{"formula": "FeKO₃", "sg": "R3", "xc": "M05-2X", "calculated Eg (direct) [eV]": 4.635, "highest spin magnetic moment among all atomic sites [μ_B]": 3.409}
{"formula": "RhScS", "sg": "F-43m", "xc": "HSE06", "calculated Eg (direct) [eV]": 0.351, "reciprocal of the direction-averaged inverse hole effective mass [mₑ]": 0.188}
{"formula": "AlGaLi₂O₄", "sg": "I-4", "xc": "M06", "calculated Eg (direct) [eV]": 6.779}
{"formula": "AlPSe4", "sg": "I-4", "case": "on the lattice of AlPS4", "xc": "r²SCAN", "calculated Eg (direct) [eV]": 1.892}
{"formula": "half-Heusler SnAuSc", "sg": "F-43m", "case": "at 2 GPa", "xc": "HSEsol", "calculated Eg (direct) [eV]": 1.774}
{"formula": "SrBa₄O₅", "sg": "I4/m", "xc": "DD-r2SCANH", "calculated Eg (direct) [eV]": 4.575}
{"formula": "In4AlPAs4", "sg": "R3m", "xc": "r²SCAN", "calculated Eg (direct) [eV]": 0.595}
{"formula": "SnBiTe3", "sg": "R-3", "xc": "HSE06+D3(BJ)", "calculated Eg (direct) [eV]": 0.458, "reciprocal of the direction-averaged inverse hole effective mass [mₑ]": 0.189, "G_VRH [GPa]": 18.48, "E_VRH [GPa]": 46.44, "elastic modulus C11 [GPa]": 66.77, "elastic modulus C12 [GPa]": 18.27}
{"formula": "InC₃O₆H₃", "sg": "R3m", "xc": "DD-RSH-CAM", "calculated Eg (direct) [eV]": 6.798}
{"formula": "Al₃Sc₅N₈", "sg": "Immm", "xc": "HSE06", "calculated Eg (direct) [eV]": 1.542}
{"formula": "Al₂Na₂SSe₃", "sg": "C2", "case": "with the lattice vectors of Ag₂Al₂SSe₃", "xc": "DSH", "calculated Eg (direct) [eV]": 5.369}
{"formula": "K₂TeCl₄I₂", "sg": "I4/mmm", "case": "at 4.5 GPa", "xc": "CAM-B3LYP", "calculated Eg (direct) [eV]": 5.003}
{"formula": "BiInCl₆", "sg": "P312", "xc": "HSE06+D3", "calculated Eg (direct) [eV]": 4.742}
{"formula": "TeO2", "sg": "Fdd2", "case": "+3% biaxial strain in the (001) plane, other dimensions held", "xc": "HSE06", "calculated Eg (direct) [eV]": 4.917, "lab value": "unstrained TeO2 (alpha-TeO2 (paratellurite), P41212): smallest direct gap 3.79 eV (powder, diffuse reflectance spectroscopy)"}
{"formula": "MgCu2SiS4", "sg": "I-42m", "case": "+2.25% biaxial strain in the (001) plane, other dimensions held", "xc": "HSE06", "calculated Eg (direct) [eV]": 2.748, "lab value": "unstrained MgCu2SiS4 (Pmn21): band gap 3.2 eV (powder, UV/Vis/NIR diffuse reflectance)"}
{"formula": "Ga₅As₄Sb", "sg": "I-4m2", "xc": "AM05", "remark": "doubtful: the gap is so narrow that the bands may be crossed or inverted", "calculated Eg (direct) [eV]": 0.139}